Ag (Fm-3m), Mn substituting for Ag, 1 in 27 / GGA-PBEsol / a 4.047 angstrom / mean dopant-site bond length (CN = 12) 2.844 angstrom / lattice volume change on a per-atom basis -0.409 %
tetrairon nitride (Pm-3m, no. 221) / GGA-PBEsol / a 3.700 angstrom; vs lab value: a = 3.802 Å (cubic, powder, in-house X-ray diffraction)
Al5As2Sb3 (I-4m2, no. 119) / GGA-PBEsol / a 4.229 angstrom / cell length c 29.81 angstrom
B3 aluminum phosphide / GGA-PBEsol / a 5.470 angstrom / crystal density 2.351 g/cc / mean nearest-neighbour distance 2.369 angstrom / separation of the closest pair of atoms 2.369 angstrom; vs lab value: a = 5.467 Å, density = 2.42 g/cm³
Na4PBr (R-3m) / GGA-PBEsol / a 4.893 angstrom / cell length c 24.51 angstrom
L21 NbRu2Al / GGA-PBE / a 6.183 angstrom; vs lab value: a = 6.135 Å (diffraction)
ReWS3Se (P3m1, no. 156) / PBE+D3(BJ) / a 3.218 angstrom / cell length c 12.05 angstrom / crystal density 8.379 g/cc / mean nearest-neighbour distance 2.420 angstrom / avg. distance from W to its 6 NNs 2.473 angstrom / avg. distance from Re to its 6 NNs 2.387 angstrom
InGaAs2 (P1, no. 1) / r²SCAN / a 4.165 angstrom / b-axis length 7.216 angstrom / cell length c 11.03 angstrom
Co3NiSi8 (P-1, no. 2), Ga_{Si} (next to 2 Co and 2 Ni), site fraction 1/24 / GGA-PBEsol / a 3.773 angstrom / b-axis length 6.522 angstrom / cell length c 6.538 angstrom / mean dopant-site bond length (CN = 4) 2.376 angstrom / lattice volume change on a per-atom basis 0.678 %
MgZn2O3 (Imm2), under +1% of biaxial strain in the (100) plane ({110} on the underlying cubic axes) / GGA-PBEsol / a 3.213 angstrom / b-axis length 3.274 angstrom / cell length c 13.66 angstrom
AgSe, (110) film, about 10 Å thick / GGA-PBE / a 4.218 angstrom / b-axis length 5.965 angstrom / mean nearest-neighbour distance 2.542 angstrom / geometric thickness (center to center of the outermost atoms) 8.848 angstrom
alpha-quartz SiO2 (P3121) / GGA-PBE / a 5.022 angstrom / cell length c 5.511 angstrom / crystal density 2.486 g/cc / mean nearest-neighbour distance 1.625 angstrom / separation of the closest pair of atoms 1.625 angstrom; vs lab value: a = 4.913, c = 5.405 Å (alpha-quartz, powder XRD), density = 2.65 g/cm³ (α-quartz (low quartz))
zinc silicon nitride (P3m1, no. 156), Al_{Si}, at a (0001) biaxial strain of +1.2% (ordered structure's axes), site fraction 1/9 / GGA-PBE / a 3.109 angstrom / cell length c 5.250 angstrom / mean dopant–nearest-neighbour distance 1.806 angstrom / lattice volume change on a per-atom basis 0.106 %
Mg3Sb2 (P-3m1) / r²SCAN / a 4.567 angstrom / cell length c 7.244 angstrom; vs lab value: a = 4.58, c = 7.24 Å (La2O3 type)
Mo4IrPt3 (Pmm2, no. 25), Ta_{Mo} (site 4 of 4), Ta doping level: 6.25% / DFT-LDA / a 2.720 angstrom / b-axis length 4.432 angstrom / cell length c 9.741 angstrom / mean dopant-site bond length (CN = 12) 2.759 angstrom / lattice volume change on a per-atom basis 0.456 %
Ru3Ga4 (P-1, no. 2), Hg_{Ga} (6-fold site), (100)-oriented, in-plane biaxial strain of -0.5%, 1 of 20 sites doped / GGA-PBEsol / a 4.047 angstrom / b-axis length 5.072 angstrom / cell length c 6.207 angstrom / mean dopant-site bond length (CN = 6) 2.792 angstrom / lattice volume change on a per-atom basis 0.412 %
Hf3Zr (Pmm2, no. 25) / GGA-PBEsol / a 3.170 angstrom / b-axis length 5.024 angstrom / cell length c 5.480 angstrom
Ti2CTe2 (I4/mmm), Sb substituting for Te, 1 in 10 / r2SCAN+rVV10 / a 4.137 angstrom / cell length c 13.14 angstrom / mean dopant-site bond length (CN = 4) 2.830 angstrom / lattice volume change on a per-atom basis -0.425 %
Ga3PO7 (R3m, no. 160) / DFT-LDA / a 7.843 angstrom / cell length c 6.702 angstrom; vs lab value: a = 7.885, c = 6.727 Å (trigonal)
SrAl4 (I4/mmm, no. 139), Zr_{Sr}, site fraction 1/5 / GGA-PBE / a 4.364 angstrom / cell length c 11.30 angstrom / mean dopant-site bond length (CN = 16) 3.422 angstrom / lattice volume change on a per-atom basis -4.059 %
Heusler LiAg2Sn (Fm-3m) / GGA-PBEsol / a 6.548 angstrom / crystal density 8.077 g/cc / mean nearest-neighbour distance 2.835 angstrom / separation of the closest pair of atoms 2.835 angstrom; vs lab value: a = 6.592 Å (X-ray diffraction)
InGaAlAs3 (P1, no. 1), Hg_{Al} (site 1 of 2), site fraction 1/4 / GGA-PBE / a 4.191 angstrom / b-axis length 7.210 angstrom / cell length c 11.14 angstrom / mean dopant-site bond length (CN = 4) 2.645 angstrom / lattice volume change on a per-atom basis 1.713 %
VSnO4 (Cmmm, no. 65) / GGA-PBEsol / a 6.498 angstrom / b-axis length 6.530 angstrom / cell length c 3.100 angstrom
indium arsenide, Ge_{As}, Ge doping level: 12.5% / GGA-PBE / a 6.190 angstrom / mean dopant-site bond length (CN = 4) 2.644 angstrom / lattice volume change on a per-atom basis 0.186 %